formula  symmetry  system  theory  volume [Å³/atom]  lab value
Lu<sub>2</sub>SbO<sub>2</sub>  I4/mmm  -  MACE-MPA-0 (machine-learned potential)  18.4  -
ScCoFeGe2  I-4m2  -0.75% biaxial strain in the (001) plane  r2SCAN+rVV10  14.4  -
ZrScV10  C2/m  -  MACE-MPA-0 (machine-learned potential)  15.0  -
indium gallium zinc oxide (InGaZnO<sub>4</sub>)  R3m  -2% biaxial strain in the (0001) plane  vdW-DF-C09  11.7  -
B<sub>7</sub>P<sub>2</sub>As<sub>3</sub>Sb<sub>2</sub>  R3m  +1.2% biaxial strain in the (11-20) plane  GFN1-xTB (tight binding)  14.0  -
V<sub>2</sub>Nb<sub>2</sub>CN  P3m1  -  optB86b-vdW  12.4  -
YSbO<sub>3</sub>  R3m  -  CAM-B3LYP  18.0  -
SrCuInSe3  P21/m  -  PBEsol  23.9  -
MgLa2TiO6  R-3  -  LDA+U  11.7  MgLa2TiO6 (P21/c): volume 12.10 Å³/atom (diffraction)
Ta<sub>3</sub>Ti<sub>2</sub>N<sub>5</sub>  P-6m2  -  PBEsol  10.2  -
CdMn2SnO6  R3  -  r2SCAN  11.4  -
Cu<sub>2</sub>In<sub>4</sub>BiSbTe<sub>4</sub>  C222  -  r2SCAN+SOC  32.5  -
BaPtInSn<sub>2</sub>  Imm2  +1.6% biaxial strain in the (001) plane  SG4  26.6  -
tetragonal perovskite strontium tin oxide  -  -  PBEsol  13.2  SrSnO3 (Pnma): volume 13.13 Å³/atom (diffraction)
TiSiC2  P-4m2  -  PBEsol  11.6  -
Mn<sub>2</sub>RhGe  P4/mmm  -  r2SCAN  14.2  -
h-boron nitride  -  -  rev-vdW-DF2  8.9  volume 9.04 Å³/atom (diffraction)
Ga<sub>3</sub>N<sub>2</sub>As  P3m1  -  r2SCAN  14.7  -
CoPtSi<sub>4</sub>  P4/mmm  at 3 GPa  BEEF-vdW  14.2  -
gallium orthoniobate (GaNbO<sub>4</sub>)  C2/m  -  SevenNet-l3i5+D3(BJ) (machine-learned potential)  12.8  GaNbO4 (C2): volume 12.59 Å³/atom (diffraction)
AcCuOTe  P4/nmm  -  SevenNet-0 (machine-learned potential)  21.8  -
Y<sub>2</sub>AlN<sub>3</sub>  Immm  -  rev-vdW-DF2  12.7  -
Ba<sub>2</sub>BO<sub>3</sub>Cl  P-3m1  -  HISS+SOC  19.8  -
Hf<sub>2</sub>IClBr<sub>4</sub>  Pm  -  r2SCAN+D3(BJ)  31.8  -